Computed values

When CdZn<sub>2</sub>Sb<sub>2</sub> [P-3m1] is calculated with r2SCAN, the density is 6.704 g/cm3, the mean nearest-neighbour distance is 2.796 Å, the unit-cell parameter a is 4.321 Å, the c-axis lattice parameter is 7.457 Å and the mean Cd-site bond distance (CN = 6) is 3.081 Å. Measurements on V3Ir (Pm-3n) find a = 4.788 Å (experimental value quoted from ICSD 104591). When A15 V<sub>3</sub>Ir is calculated with PBEsol, the density is 10.83 g/cm3, the mean nearest-neighbour distance is 2.435 Å, the unit-cell parameter a is 4.730 Å and the mean V-site bond distance (CN = 14) is 2.749 Å. When LiCu<sub>2</sub> [P6/mmm] is calculated with PBEsol, the density is 6.098 g/cm3, the mean nearest-neighbour distance is 2.413 Å, the unit-cell parameter a is 4.171 Å, the c-axis lattice parameter is 2.422 Å and the mean Li-site bond distance (CN = 12) is 2.650 Å. When antiperovskite Ca₃NTl is calculated with PBEsol, the density is 4.838 g/cm3, the mean nearest-neighbour distance is 2.642 Å, the unit-cell parameter a is 4.880 Å and the mean Tl-site bond distance (CN = 12) is 3.451 Å. In the lab, CdGa2Te4 (I-4) shows a density of 5.77 g/cm³ (defect chalcopyrite) and a = 6.08, c = 11.7 Å (defect chalcopyrite, 298 K). We ran PBEsol on defect chalcopyrite cadmium gallium telluride and found that its density is 5.763 g/cm3, its mean nearest-neighbour distance is 2.659 Å, its unit-cell parameter a is 6.103 Å, its c-axis lattice parameter is 11.79 Å and its average distance from Ga to its 4 nearest neighbors is 2.638 Å. We ran r2SCAN on TaMoN<sub>2</sub> [Pmm2] and found that its density is 12.13 g/cm3, its mean nearest-neighbour distance is 2.193 Å, its unit-cell parameter a is 2.862 Å, its cell parameter along the b axis is 2.904 Å, its c-axis lattice parameter is 5.022 Å and its mean Mo-site bond distance (CN = 6) is 2.213 Å. When Ga<sub>4</sub>Sb<sub>3</sub>P [P-43m] is calculated with PBEsol, the density is 5.343 g/cm3, the mean nearest-neighbour distance is 2.502 Å, the unit-cell parameter a is 5.942 Å, the average distance from Sb to its 4 nearest neighbors is 2.625 Å and the average distance from P to its 4 nearest neighbors is 2.427 Å.